Simulation summary

1. tin(II) sulfate (Pnma): rev-vdW-DF2 lattice constant a 8.575 Å, lattice constant b 5.437 Å, lattice constant c 7.047 Å, density 4.342 g/cm³, mean distance to the nearest neighbour 1.630 Å, mean spacing of the layers 4.287 Å; vs experimental value: a = 8.799, b = 5.319, c = 7.115 Å (diffraction, on the paper's own axes), density = 4.2 g/cm³
2. magnesium difluoride (P3₁21), oxygen incorporated on the fluorine sublattice, 16.7% O: r²SCAN lattice constant a 5.865 Å, lattice constant c 6.706 Å, mean distance from the doped site to its 2 nearest neighbours 1.954 Å, change in volume per atom 3.587 %
3. wurtzite cadmium monosulfide, under +0.75% of biaxial strain in the (0001) plane: PBE lattice constant a 4.235 Å, lattice constant c 6.796 Å; vs experimental value: unstrained CdS (wurtzite, P63mc): a = 4.135, c = 6.749 Å (298 K)
4. TaWS2Se2 (P3m1), Cl substituting for S (next to 3 W), 1 in 8: r²SCAN+D3(BJ) lattice constant a 3.313 Å, lattice constant c 12.46 Å, mean distance from the doped site to its 3 nearest neighbours 2.508 Å, change in volume per atom -1.267 %
5. LaCuGa₃ intermetallic (I4mm), cobalt incorporated on the copper sublattice, 1 in 5: PBEsol lattice constant a 4.244 Å, lattice constant c 10.29 Å, mean distance from the doped site to its 5 nearest neighbours 2.351 Å, change in volume per atom -0.215 %
6. AlAsBiGa (R3m), lead incorporated on the gallium sublattice, 1 in 7: PBEsol lattice constant a 4.263 Å, lattice constant c 21.19 Å, mean distance from the doped site to its 4 nearest neighbours 2.883 Å, change in volume per atom 2.526 %
7. tantalum tungsten sulfide (TaW₃S₈) (Pmm2), bismuth incorporated on the tungsten sublattice (site 3 of 3), 1 in 6: r²SCAN+D3(BJ) lattice constant a 3.312 Å, lattice constant b 12.13 Å, lattice constant c 5.745 Å, mean distance from the doped site to its 6 nearest neighbours 2.629 Å, change in volume per atom 5.454 %
8. wurtzite gallium monoarsenide: PBEsol lattice constant a 4.011 Å, lattice constant c 6.609 Å; vs experimental value: a = 3.989, c = 6.564 Å (powder)
9. hexagonal CdH₂O₂, under -1.6% of biaxial strain in the (0001) plane (on the ordered crystal's own axes): PBE+D3(BJ) lattice constant a 3.496 Å, lattice constant c 4.645 Å; vs experimental value: unstrained CdH2O2 (CdI2 type, P-3m1): a = 3.48, c = 4.67 Å
10. AlAsInP (Pmm2), sulfur incorporated on the phosphorus sublattice, under -1.5% of biaxial strain in the (001) plane ({001} on the underlying tetragonal axes), 12.5% S: PBE lattice constant a 4.044 Å, lattice constant b 4.072 Å, lattice constant c 5.977 Å, mean distance from the doped site to its 4 nearest neighbours 2.565 Å, change in volume per atom 0.771 %
11. zinc-blende magnesium telluride: PBE lattice constant a 6.508 Å, density 3.661 g/cm³, mean distance to the nearest neighbour 2.818 Å, mean distance from Mg to its 4 nearest neighbours 2.818 Å; vs experimental value: a = 6.42 Å (zincblende); MgTe (phase not stated): density = 3.86 g/cm³ (hexagonal)
12. NaCl-type silver monochloride: PBEsol lattice constant a 5.445 Å, density 5.898 g/cm³, mean distance to the nearest neighbour 2.722 Å, shortest distance between two atoms 2.722 Å; vs experimental value: a = 5.547 Å (sodium chloride structure), density = 5.55 g/cm³ (cerargyrite, 298 K)
13. ordered Sn₀.₅Ge₀.₅S₂ (P2/m): PBE+D3(BJ) lattice constant a 5.766 Å, lattice constant b 3.539 Å, lattice constant c 6.151 Å, density 4.228 g/cm³, mean distance to the nearest neighbour 2.463 Å, β of the conventional cell 90.16 °
14. Ge2SSe (Pm): r²SCAN+rVV10 lattice constant a 4.489 Å, lattice constant b 7.415 Å, lattice constant c 10.81 Å, β of the conventional cell 90.19 °
15. hafnium zirconium sulfide (Hf₂ZrS₆), two-dimensional (2D) nanosheet: PBEsol lattice constant a 6.250 Å, height between the outermost atoms 2.899 Å
16. alpha-quartz SiO2 (P3221), N substituting for O, 1 in 18: r²SCAN lattice constant a 4.922 Å, lattice constant c 5.427 Å, mean distance from the doped site to its 2 nearest neighbours 1.707 Å, change in volume per atom 0.834 %